First-principles data

ordered Hf0.5Zr0.5O2 [I41md], neutral Vac_O (site 1 of 5), simulation box of 24 atoms by GW (G₀W₀@HSE06) -> calculated widest gap near the Fermi level 2.888 eV, calculated gap between filled and empty levels 2.728 eV
AgIn3Sb2Te2 [P-4m2], Hg substituting for In (next to 2 Sb and 2 Te), 1 in 12 by HSE06 -> calculated widest gap near the Fermi level 0.231 eV, calculated gap between filled and empty levels 0.000 eV
Mg2Cd3SSe4 [Imm2], neutral Cd vacancy (next to 1 S and 3 Se), 30-atom cell by LC-ωPBE (remark: doubtful: the moment doesn't fit the electron count, so bands are partly filled on this k-mesh) -> calculated widest gap near the Fermi level 1.655 eV, calculated gap between filled and empty levels 0.000 eV, net spin moment of the cell 1 μB, largest spin moment on one atom 0.518 μB
Cu3Nb2O8 [P-1] by HSE06 (remark: not the ground state; doubtful) -> calculated widest gap near the Fermi level 2.864 eV; vs experiment: Cu3Nb2O8 (P-1): band gap 2.5 eV (film, 145 nm, 295 K, UV-vis absorption edge)
ordered Cd0.75Zn0.25S0.25Se0.75 [Pm], neutral Vac_Se (site 3 of 3), simulation box of 32 atoms by GW (G₀W₀@HSE06) -> calculated widest gap near the Fermi level 2.664 eV, calculated gap between filled and empty levels 2.664 eV
ordered Cd0.375Hg0.5Zn0.125Te [Pm] by M06-SX -> calculated widest gap near the Fermi level 0.724 eV, calculated gap between filled and empty levels 0.724 eV
ordered CdS0.6Te0.4 [R3m], Cl_S (site 2 of 3), 1 of 12 replaced by HSE06 -> calculated widest gap near the Fermi level 0.438 eV, calculated gap between filled and empty levels 0.000 eV; vs experiment: CdS0.6Te0.4 (alloy): optical gap 1.54 eV (film, direct allowed transition, Tauc plot)
ZrF4 [I41/amd], Ti substituting for Zr, 1 in 8 by r2SCAN+D3(BJ) -> calculated widest gap near the Fermi level 4.432 eV, calculated gap between filled and empty levels 4.432 eV